Computed values

At the PBE level, the (100) surface plane of θ-aluminum oxide [C2/m] (thickness t = 11.6 Å) shows an ionization energy of 6.9 eV.
At the PBE level, the (0001) surface plane of yttria [R-3c] (thickness t = 7.5 Å) shows an ionization energy of 4.0 eV.
According to LDA, the (10-10) surface plane of wurtzite magnesium sulphide [P63mc] (thickness t = 3.5 Å) has an ionization energy of 6.6 eV.
At the PBE level, the (11-20) surface plane of InAlNSb [R3m] (thickness t = 3.8 Å) shows an ionization energy of 5.0 eV.
According to revPBE+D3(BJ), the (111) surface plane of vacancy-ordered double perovskite rubidium hexabromostannate (thickness t = 19.1 Å) has an ionization energy of 6.3 eV.
At the r2SCAN level, an isolated sheet of ordered MgSbSe0.5S2.5 (remark: doubtful) shows an ionization energy of 6.5 eV.
According to r2SCAN, an isolated sheet of orthorhombic germanium monoselenide (3L) has an ionization energy of 4.7 eV. Experiment gives GeSe (orthorhombic (GeS-type, Pnma)) an ionisation energy of 5.47 eV (photoemission).
At the PBEsol level, the (111) surface of antifluorite Mg2Ge [Fm-3m] (18.4 Å film) shows an ionization energy of 3.3 eV.
At the PBE0@PBE level, the (110) surface plane of disilicon dinitride oxide [Cmc21] (thickness t = 18.8 Å) shows an ionization energy of 8.1 eV.
At the PBEsol level, the (110) surface of NbN [I41md] (5.1 Å film) shows an ionization energy of 3.1 eV.
At the r2SCAN+D3(BJ) level, the (11-20) surface plane of ordered Hg0.5Zn0.5S0.5Se0.5 [P3m1] (thickness t = 8.0 Å) shows an ionization energy of 5.9 eV.
At the PBE level, the (10-10) surface plane of zincite (zinc(II) oxide) (thickness t = 11.4 Å) shows an ionization energy of 5.8 eV. Experiment gives it an ionisation energy of 7.82 eV ((10-10) face).
According to HSE06@PBE, a slab cut parallel to the (010) plane of KO3Cl (around 8 angstroms thick, outermost oxygen swapped out for selenium) has an ionization energy of 6.5 eV.
At the rVV10 level, a sheet of Sn3S4Se2 [C2/m] (1 layer) shows an ionization energy of 6.2 eV.
According to r2SCAN, an isolated sheet of PbSnO2 [P4mm] (3L) (remark: doubtful) has an ionization energy of 1.7 eV.
At the LDA level, the (100) surface plane of Sn2CGe [Pmn21] (thickness t = 7.8 Å) shows an ionization energy of 4.7 eV.
At the HSE06@PBE level, an isolated sheet of BiSbTe3 shows an ionization energy of 5.4 eV.
At the r2SCAN+rVV10 level, an isolated sheet of BiSb3Te6 [Cm] (2L) shows an ionization energy of 4.9 eV.
According to LDA, an isolated sheet of indium monotelluride [P63/mmc] (1-layer) has an ionization energy of 5.5 eV.
According to PBE, the (010) surface plane of orthorhombic lanthanum tantalate (thickness t = 7.5 Å) has an ionization energy of 6.3 eV.
According to vdW-DF-cx, an isolated sheet of InSbSe3 (remark: doubtful) has an ionization energy of 5.9 eV.
At the PBE level, the (110) surface plane of YScInN3 [I4mm] (thickness t = 4.7 Å) shows an ionization energy of 3.6 eV.
At the LDA level, the (11-20) surface plane of ordered Sn0.5Si0.5C [R3m] (thickness t = 6.6 Å) shows an ionization energy of 5.3 eV.
According to HSE06, the (111) surface plane of c-silicon (H-capped slab of thickness 6.3 Å) has an ionization energy of 5.4 eV.
At the rSCAN level, the (100) surface of GaAlP2 [Pmn21] (7.7 Å film) shows an ionization energy of 6.0 eV.
According to LDA, the (111) surface plane of diamond-cubic germanium (H-capped slab of thickness 9.9 Å) has an ionization energy of 4.0 eV.
At the r2SCAN level, the (11-20) surface plane of Ge3C [R3m] (thickness t = 7.2 Å) shows an ionization energy of 4.4 eV.
According to PBEsol, the (10-10) surface plane of cinnabar cadmium telluride [P3121] (thickness t = 9.1 Å) has an ionization energy of 5.0 eV. Experimentally, CdTe (phase not stated) has an ionisation energy of 5.78 eV (photothreshold).
At the HSE03 level, an isolated sheet of ordered W0.5Mo0.5Se1.5S0.5 (remark: doubtful) shows an ionization energy of 5.5 eV.
According to revPBE+D3(BJ), the (010) surface plane of BGaAlP3 [Imm2] (thickness t = 3.6 Å) has an ionization energy of 5.2 eV.
At the LDA level, an isolated sheet of 4H-tin(IV) sulfide [P63mc] (1-layer) shows an ionization energy of 6.9 eV. Experimentally, SnS2 (P-3m1) has an ionisation energy of 6.54 eV.
At the AM05 level, a (11-20) film of BAlN2 (about 9 Å thick (on the ordered crystal's own axes)) shows an ionization energy of 5.1 eV.